Simulation summary

With PBE+D3(BJ), we obtain for VHf₃S₈ (space group P2/m) an a of 6.109 Å, a unit-cell parameter b of 3.521 Å, a unit-cell parameter c of 11.37 Å, a volumetric mass density of 5.725 g/cm^3, a mean nearest-neighbour distance of 2.481 Å and a lattice parameter β (conventional cell) of 90.08 degrees.
Calculations on CoSi (space group P63/mmc) (started as NiAs type) with DFT-LDA yield an electronic density of states near the Fermi level (within about 0.2 eV) of 0.479 states/eV per atom, an average vF of 5.438 10⁵ m/s and a structural energy difference relative to the P213 form of 254.1 meV/atom.
With GFN1-xTB (tight binding), we obtain for B4SbP3 (space group P-43m) (+3% biaxial strain in the (110) plane, other dimensions held) a mh* (harmonic average over directions) of 0.184 m_0, an energy difference ΔE with respect to the unstrained lattice of 25.50 meV/atom and an avg. in-plane stress (+ = tension) of 9.755 GPa.
Calculations on Al₃Ga₃N₅As (space group Cm) (-1% biaxial strain in the (001) plane) with DFT (PBE) yield an electronic density of states near the Fermi level (within about 0.4 eV) of 0.049 states/eV per atom, an energy difference ΔE with respect to the unstrained lattice of 2.344 meV/atom and an avg. in-plane stress (+ = tension) of -2.842 GPa.
With LAK, we obtain for CdSn₂MgS₄ (space group Cmmm) an electronic density of states near the Fermi level (within about 0.2 eV) of 0.106 states/eV per atom.
As measured, TaC (Fm-3m) has a volume of 11.04 Å³/atom (diffraction). Calculations on tantalum carbide (space group P3m1) with DFT (PBEsol) yield a V/N of 14 Å³/atom.
With HSE06 hybrid DFT, we obtain for PZT 50/50 (space group Cm) a calculated minimum direct energy gap of 3.897 eV.
With PBE+D3(BJ), we obtain for SnMg₂SiO₆ (space group R3) a lowest zone-centre optic mode frequency (negative when imaginary) of 193.8 1/cm.
Calculations on GeHfO₄ (space group P321) with DFT (PBEsol) yield a calculated band gap of 3.7 eV.
Measurements on FeMnAs (P4/nmm) find an ordered moment of 3.6 μB (for Mn, neutron diffraction). With DFT-LDA, we obtain for FeMnAs (space group P6̄2m) an electronic density of states near the Fermi level (within about 0.2 eV) of 0.779 states/eV per atom, a spin polarisation of the electronic states near the Fermi level of -66.32 % and a maximum atom-resolved spin moment of 2.921 μB.
With DFT (PBEsol), we obtain for WVN₂ (space group Amm2) a V/N of 9 Å³/atom.
With DFT (PBE), we obtain for SnZn₂GeO₆ (space group R3) (at 16 GPa) a V/N of 10 Å³/atom.
With DFT-LDA, we obtain for Rh4SbAs (space group R-3m) an electronic density of states near the Fermi level (within about 0.2 eV) of 0.394 states/eV per atom.
With revPBE, we obtain for MoO₂Se (space group P4/mmm) (at 10 GPa) (remark: doubtful) an electronic density of states near the Fermi level (within about 0.2 eV) of 0.171 states/eV per atom and an average vF of 4.750 10⁵ m/s.
Calculations on GaRu₃ (space group Fm3̄m) with PET-OMat-S (machine-learned potential) yield a lowest zone-centre optic mode frequency (negative when imaginary) of 165.2 1/cm.
Calculations on Al₂ScSb₃ (space group P6̄m2) with DFT (PBEsol) yield a volumetric mass density of 5.429 g/cm^3, a mean nearest-neighbour distance of 2.845 Å, an a of 4.102 Å, a unit-cell parameter c of 9.742 Å and a ⟨d⟩ from the Sb site to its 6 NNs of 2.873 Å.
With DFT (PBEsol), we obtain for yttrium oxyselenide (space group P3̄m1) (+1% uniaxial strain along [0001]) a V/N of 17 Å³/atom.
With DFT (PBEsol), we obtain for ordered Nb₀.₅Ta₀.₅ (space group P4/mmm) a V/N of 18 Å³/atom.
Calculations on ordered Hf₀.₆Zr₀.₄N (space group R3̄m) with MACE-MPA-0 (machine-learned potential) yield a Voigt–Reuss–Hill shear modulus of 130.5 GPa, a polycrystalline Young's modulus (Hill) of 335.9 GPa, a C11 of 434.9 GPa, a C12 of 172.0 GPa, a C13 of 191.5 GPa and a C33 of 392.7 GPa.
Calculations on Pd₆PtFe₇ (space group P4/mmm) with EAM (force field) yield a bulk modulus of 179 GPa.
Calculations on TaScSb₂Cl₂ (space group P2/m) with DFT (PBE) yield an electronic density of states near the Fermi level (within about 0.2 eV) of 0.488 states/eV per atom.
Experimentally, ZnTe (F-43m) has a volume of 28.08 Å³/atom (diffraction). Calculations on zinc telluride (space group P6₃mc) (started as P63mc (form 2)) with DFT (PBEsol) yield a V/N of 28 Å³/atom.
Calculations on manganese selenide (space group P6₃/mmc) (+1.5% biaxial strain in the (10-10) plane, other dimensions held) with DFT (PBEsol) yield a maximum atom-resolved spin moment of 3.923 μB, an energy difference ΔE with respect to the unstrained lattice of 3.276 meV/atom and an avg. in-plane stress (+ = tension) of 2.091 GPa.
Calculations on GaZr₂Hf (space group Fm3̄m) with DFT (PBE) yield an a of 6.901 Å, a volumetric mass density of 8.704 g/cm^3 and a mean nearest-neighbour distance of 2.988 Å.
Calculations on CuPt-ordered InGaAs2 (space group R3m) (-1% biaxial strain in the (0001) plane) with PET-OMAD-S (machine-learned potential) yield a lowest zone-centre optic mode frequency (negative when imaginary) of 41.63 1/cm.
Calculations on silicon tetrabromide (space group P2₁/c) with PBEsol+D3(BJ) yield a mh* (harmonic average over directions) of 2.631 m_0.
As measured, AuAl2 (Fm-3m) has a volume of 18.00 Å³/atom (diffraction). Calculations on purple plague (AuAl₂) (space group Fm3̄m) with EAM (force field) yield a V/N of 20 Å³/atom.
With AM05, we obtain for InCdLa₆C₂ (space group P4/mmm) a V/N of 28 Å³/atom.
Calculations on HfAl₂SrO₆ (space group P4/mmm) with HSE06@PBE yield a calculated minimum direct energy gap of 4.642 eV.
In the lab, unstrained SrTiO3 (Pm-3m) shows a volume of 11.85 Å³/atom (diffraction). With MACE-MPA-0 (machine-learned potential), we obtain for cubic strontium titanate (space group Pm3̄m) (-1.2% uniaxial strain along [110]) a V/N of 12 Å³/atom.
Calculations on Zn₄MgCaAs₄ (space group P2/m) (+0.75% shear strain between [100] and [010]) with DFT (PBE) yield an energy difference ΔE with respect to the unstrained lattice of 0.070 meV/atom and a τ of 0.144 GPa.
Calculations on BeAg₂SiO₄ (space group Pc) with MACE-MPA-0 (machine-learned potential) (remark: without LO-TO splitting) yield a highest-frequency Γ mode without LO–TO splitting of 911 1/cm.